Calculated properties

Compound & Symmetry & System & Functional & Result & measured \\
\hline
GaBiO$_4$ & No. 65 & - & HISS & computed smallest direct gap 2.409 eV; hole mass (harmonic mean over directions) 0.772 m_e; shear modulus (Hill average) 98.44 GPa; Young's modulus (Hill average) 255.9 GPa; Poisson's ratio (Hill average) 0.300; longitudinal speed of sound in a polycrystal 6.415 km/s & - \\
CdZnGeSe$_4$ & No. 82 & [100] axis strained uniaxially by +1.2% & DD-RSH-CAM & computed smallest direct gap 2.128 eV & - \\
TlCsI2 & R3m, No. 160 & - & DD-r²SCANH & computed smallest direct gap 4.825 eV & - \\
Cu$_2$CdSnS$_2$Se$_2$ & No. 42 & lattice fixed to that of Cu$_2$CdGeS$_2$Se$_2$ & HSE12+SOC & computed smallest direct gap 1.289 eV & - \\
Hf4Au4InGa3 & P-43m & at 1 GPa & DD-r²SCANH & computed smallest direct gap 0.836 eV & - \\
CdGaAsSe & No. 160 & - & DD-r²SCANH & computed smallest direct gap 1.073 eV & - \\
zirconium trisulfide (ZrS$_3$) & No. 11 & [010] axis strained uniaxially by -3% & HSE06+D3(BJ) & computed smallest direct gap 1.673 eV; energy relative to the unstrained cell 9.077 meV/atom; uniaxial stress, positive in tension -5.035 GPa & unstrained ZrS3 (ZrSe3 type, P21/m): smallest direct gap 2.57 eV (single crystal, E perpendicular to b, optical absorption) \\
chalcopyrite zinc tin phosphide & - & - & DFT-PBEsol & computed smallest direct gap 0.797 eV & band gap 1.45 eV (chalcopyrite, 300 K, direct, undoped) \\
KLaCs$_2$I$_6$ & No. 146 & lattice fixed to that of KLaTl$_2$I$_6$ & DFT-HSE06 & computed smallest direct gap 4.633 eV & - \\
FrBa$_2$F$_5$ & No. 139 & lattice fixed to that of FrPb$_2$F$_5$ & DFT-HSE06 & computed smallest direct gap 7.705 eV & - \\
CaZrN2 & R-3m & at 4 GPa & DFT-PBEsol & computed smallest direct gap 0.928 eV & - \\
monoclinic HfO2 & P21/c & at 4 GPa & DD-RSH-CAM & computed smallest direct gap 6.850 eV & HfO2 (monoclinic, P21/c) at ambient pressure: smallest direct gap 5.61 eV (powder, 300 K, diffuse reflectance) \\